DFT results

Fe5BGe2 in I4/mcm, +2% biaxial strain in the (100) plane | PBEsol | lattice parameter c 4.559 angstrom | crystal density 8.109 g cm⁻³ | average nearest-neighbor distance ⟨dNN⟩ 2.228 angstrom | smallest first-neighbour distance of iron 2.166 angstrom | longest Fe bond length in the first coordination shell 2.379 angstrom | (100) out-of-plane strain -1.443 %
HgGa4As4Se in R3m, #160, [1-100] axis strained uniaxially by +1.2% | HSE06 | lattice parameter c 50.43 angstrom | crystal density 5.911 g cm⁻³ | average nearest-neighbor distance ⟨dNN⟩ 2.466 angstrom | smallest first-neighbour distance of mercury 2.552 angstrom | longest Hg bond length in the first coordination shell 2.684 angstrom | mean lateral strain ε_lat -0.290 %
delafossite LaCuO2 in R-3m, #166, (11-20)-plane biaxial strain: +1.5% | HSE06 | lattice parameter c 17.29 angstrom | crystal density 5.290 g cm⁻³ | average nearest-neighbor distance ⟨dNN⟩ 1.979 angstrom | smallest first-neighbour distance of copper 1.824 angstrom | longest Cu bond length in the first coordination shell 1.824 angstrom | (11-20) out-of-plane strain -1.230 %; vs measured: unstrained LaCuO2 (delafossite, R-3m): a = 3.833, c = 17.092 Å
In3AlP2Sb2 in P3m1, #156, (10-10)-plane biaxial strain: +0.5% | r²SCAN | lattice parameter c 14.38 angstrom | crystal density 4.851 g cm⁻³ | average nearest-neighbor distance ⟨dNN⟩ 2.594 angstrom | smallest first-neighbour distance of indium 2.572 angstrom | longest In bond length in the first coordination shell 2.843 angstrom | (10-10) out-of-plane strain -0.469 %
Fe-Co-Ni compound Fe4CoNi15 in P4/mmm, #123, at a pressure of 12 GPa | r²SCAN (remark: doubtful) | lattice parameter c 17.28 angstrom | smallest first-neighbour distance of nickel 2.437 angstrom
Ga4Se3S in P63mc, -1.2% uniaxial strain along [1-100] | r²SCAN+D3(BJ) (remark: doubtful) | lattice parameter c 31.89 angstrom
Zn6STe5 in P3m1, #156, (10-10)-plane biaxial strain: -1.5% | HSE06 | lattice parameter c 20.64 angstrom | crystal density 5.458 g cm⁻³ | average nearest-neighbor distance ⟨dNN⟩ 2.559 angstrom | smallest first-neighbour distance of zinc 2.333 angstrom | longest Zn bond length in the first coordination shell 2.640 angstrom | (10-10) out-of-plane strain 1.187 %
strontium tungsten tin oxide (Sr4WSnO8) in P4/mmm, #123, [100] axis strained uniaxially by +3% | r²SCAN | lattice parameter c 12.70 angstrom | crystal density 6.277 g cm⁻³ | average nearest-neighbor distance ⟨dNN⟩ 2.142 angstrom | smallest first-neighbour distance of tungsten 1.984 angstrom | longest W bond length in the first coordination shell 2.072 angstrom | mean lateral strain ε_lat -0.624 %
C14H12F4At2N2 in P21/c, #14 | HSE06+D3 (remark: doubtful: two programs disagree under rVV10) | lattice parameter c 13.83 angstrom
Au9InSn2 in P-6m2 | r²SCAN (remark: doubtful: two programs disagree under PBEsol) | lattice parameter c 22.32 angstrom
Au-Bi compound AuBi in Pmma, #51 | rev-vdW-DF2 (remark: doubtful) | lattice parameter c 7.864 angstrom
Ti-V-In compound Ti4VIn3 in I4/mmm, #139, [100] axis strained uniaxially by +1% | r²SCAN | lattice parameter c 13.47 angstrom | crystal density 6.795 g cm⁻³ | average nearest-neighbor distance ⟨dNN⟩ 2.806 angstrom | smallest first-neighbour distance of titanium 2.786 angstrom | longest Ti bond length in the first coordination shell 3.263 angstrom | mean lateral strain ε_lat -0.365 %
hafnium aluminum nitride (Hf5Al2N3) in R-3m, #166, [11-20] axis strained uniaxially by -0.5% | r²SCAN | lattice parameter c 50.93 angstrom | crystal density 11.12 g cm⁻³ | average nearest-neighbor distance ⟨dNN⟩ 2.376 angstrom | smallest first-neighbour distance of hafnium 2.230 angstrom | longest Hf bond length in the first coordination shell 2.284 angstrom | mean lateral strain ε_lat 0.111 %
AgBC4PN3 in R3m, #160, [11-20] axis strained uniaxially by +2.4% | HSE06 | lattice parameter c 10.79 angstrom | crystal density 1.900 g cm⁻³ | average nearest-neighbor distance ⟨dNN⟩ 1.381 angstrom | smallest first-neighbour distance of nitrogen 1.152 angstrom | longest N bond length in the first coordination shell 1.152 angstrom | mean lateral strain ε_lat -1.008 %
vanadium gallium carbide (V2GaC) in P63/mmc, #194, (10-10)-plane biaxial strain: -1.2% | r²SCAN | lattice parameter c 12.63 angstrom | crystal density 6.580 g cm⁻³ | average nearest-neighbor distance ⟨dNN⟩ 2.164 angstrom | smallest first-neighbour distance of vanadium 1.998 angstrom | longest V bond length in the first coordination shell 2.014 angstrom | (10-10) out-of-plane strain 0.734 %; vs measured: unstrained V2GaC (P63/mmc): a = 2.937, c = 12.875 Å (295 K, powder XRD), density 6.39 g/cm³ (theoretical density from lattice parameters)
SrAlGeH in P3m1, #156, (10-10)-plane biaxial strain: -1% | r²SCAN | lattice parameter c 4.940 angstrom | crystal density 4.088 g cm⁻³ | average nearest-neighbor distance ⟨dNN⟩ 2.108 angstrom | smallest first-neighbour distance of hydrogen 1.725 angstrom | longest H bond length in the first coordination shell 1.725 angstrom | (10-10) out-of-plane strain 0.462 %; vs measured: unstrained SrAlGeH (P3m1): c = 4.969 Å (295 K, powder X-ray diffraction)
lanthanum titanium oxide (La4Ti3O12) in R-3, #148, (11-20)-plane biaxial strain: -3% | r²SCAN | lattice parameter c 25.41 angstrom | crystal density 6.570 g cm⁻³ | average nearest-neighbor distance ⟨dNN⟩ 2.006 angstrom | smallest first-neighbour distance of oxygen 1.844 angstrom | longest O bond length in the first coordination shell 2.114 angstrom | (11-20) out-of-plane strain 2.193 %; vs measured: unstrained La4Ti3O12 (12R, R-3): a = 5.551, c = 26.178 Å
gallium aluminum arsenide (Ga5Al3As8) in R3m, #160, [11-20] axis strained uniaxially by +0.5% | r²SCAN | lattice parameter c 78.49 angstrom | crystal density 4.671 g cm⁻³ | average nearest-neighbor distance ⟨dNN⟩ 2.455 angstrom | smallest first-neighbour distance of arsenic 2.451 angstrom | longest As bond length in the first coordination shell 2.463 angstrom | mean lateral strain ε_lat -0.113 %
gallium(III) oxide (Ga2O3) in Pnma, #62 | HSE06 (remark: doubtful: two programs disagree under PBEsol) | lattice parameter c 15.09 angstrom
dithallium telluride (Tl2Te) in P-3m1, #164, (0001)-plane biaxial strain: +1.5% | HSE06 | lattice parameter c 5.496 angstrom | crystal density 7.839 g cm⁻³ | average nearest-neighbor distance ⟨dNN⟩ 3.261 angstrom | smallest first-neighbour distance of thallium 3.261 angstrom | (0001) out-of-plane strain -2.447 %
RuIn3 in P42/mnm, +0.5% uniaxial strain along [100] | HSE06 | lattice parameter c 7.250 angstrom | crystal density 8.279 g cm⁻³ | average nearest-neighbor distance ⟨dNN⟩ 2.666 angstrom | smallest first-neighbour distance of indium 2.651 angstrom | longest In bond length in the first coordination shell 2.781 angstrom | mean lateral strain ε_lat -0.164 %; vs measured: unstrained RuIn3 (P42/mnm): a = 6.995, c = 7.236 Å (powder X-ray diffraction)
mercury(II) oxide (HgO) in P3221, #154, (10-10)-plane biaxial strain: +0.75% | HSE06+D3 | lattice parameter c 8.917 angstrom | crystal density 10.32 g cm⁻³ | average nearest-neighbor distance ⟨dNN⟩ 2.030 angstrom | smallest first-neighbour distance of mercury 2.030 angstrom | longest Hg bond length in the first coordination shell 2.030 angstrom | (10-10) out-of-plane strain -0.538 %; vs measured: unstrained HgO (trigonal, P3121): a = 3.577, c = 8.681 Å, density 11.14 g/cm³
MnCoGe in P63/mmc, -1.5% uniaxial strain along [11-20] | PBEsol | lattice parameter c 5.030 angstrom | crystal density 8.864 g cm⁻³ | average nearest-neighbor distance ⟨dNN⟩ 2.376 angstrom | smallest first-neighbour distance of cobalt 2.306 angstrom | longest Co bond length in the first coordination shell 2.656 angstrom | mean lateral strain ε_lat 0.464 %; vs measured: unstrained MnCoGe (P63/mmc): a = 4.067, c = 5.284 Å (neutron diffraction)
strontium zinc fluoride (SrZnF4) in I41/a, #88, (100)-plane biaxial strain: +1.5% | r²SCAN | lattice parameter c 11.80 angstrom | crystal density 4.348 g cm⁻³ | average nearest-neighbor distance ⟨dNN⟩ 2.020 angstrom | smallest first-neighbour distance of strontium 2.479 angstrom | longest Sr bond length in the first coordination shell 2.536 angstrom | (100) out-of-plane strain -1.714 %; vs measured: unstrained SrZnF4 (I41/a): a = 5.448, c = 11.657 Å (diffraction)
ilmenite cadmium metastannate, [11-20] axis strained uniaxially by -2% | HSE06 | lattice parameter c 15.16 angstrom | crystal density 7.175 g cm⁻³ | average nearest-neighbor distance ⟨dNN⟩ 2.073 angstrom | smallest first-neighbour distance of cadmium 2.210 angstrom | longest Cd bond length in the first coordination shell 2.526 angstrom | mean lateral strain ε_lat 0.764 %; vs measured: unstrained CdSnO3 (ilmenite, R-3): a = 5.454, c = 14.968 Å; unstrained CdSnO3 (perovskite type, Pnma): density 7.615 g/cm³ (X-ray cell volume)
strontium platinum silicide (Sr2Pt4Si3) in I-4m2, #119, (100)-plane biaxial strain: -3% | r²SCAN | lattice parameter c 19.50 angstrom | crystal density 10.09 g cm⁻³ | average nearest-neighbor distance ⟨dNN⟩ 2.554 angstrom | smallest first-neighbour distance of silicon 2.334 angstrom | longest Si bond length in the first coordination shell 2.621 angstrom | (100) out-of-plane strain 3.632 %
C18H10Br2N2 in P21/c, #14 | HSE06+D3 (remark: doubtful: two programs disagree under rVV10) | lattice parameter c 8.076 angstrom
tetragonal lead(II,IV) oxide, (100)-plane biaxial strain: +2% | r²SCAN | lattice parameter c 6.779 angstrom | crystal density 8.605 g cm⁻³ | average nearest-neighbor distance ⟨dNN⟩ 2.199 angstrom | smallest first-neighbour distance of lead 2.151 angstrom | longest Pb bond length in the first coordination shell 2.346 angstrom | (100) out-of-plane strain -3.434 %; vs measured: unstrained Pb3O4 (minium, P42/mbc): a = 8.815, c = 6.565 Å (298 K, X-ray diffraction); unstrained Pb3O4 (minium, tetragonal, P42/mbc): density 8.9 g/cm³
Ba-Ir-Rh-In compound BaIrRh2In4 in R-3m, #166, (11-20)-plane biaxial strain: +1.5% | r²SCAN | lattice parameter c 31.31 angstrom | crystal density 8.936 g cm⁻³ | average nearest-neighbor distance ⟨dNN⟩ 2.846 angstrom | smallest first-neighbour distance of iridium 2.779 angstrom | longest Ir bond length in the first coordination shell 2.819 angstrom | (11-20) out-of-plane strain -0.903 %
rhombohedral selenium in R-3, #148, at a pressure of 4.5 GPa | HSE06+D3 | lattice parameter c 4.064 angstrom | crystal density 5.713 g cm⁻³ | volumetric change -22.55 %; vs measured: Se (rhombohedral Se6, R-3) at ambient pressure: density 4.71 g/cm³; Se (rhombohedral, R-3) at ambient pressure: c = 4.47 Å (X-ray diffraction)
C4H20B4Cl2N2O6 in P-1, #2, at a pressure of 0.5 GPa | HSE06+D3 (remark: doubtful: a label or description may not fit the structure that was computed) | lattice parameter c 9.001 angstrom
BaHfAs2O8 in P-3m1 | r²SCAN (remark: doubtful: two programs disagree under PBEsol) | lattice parameter c 7.444 angstrom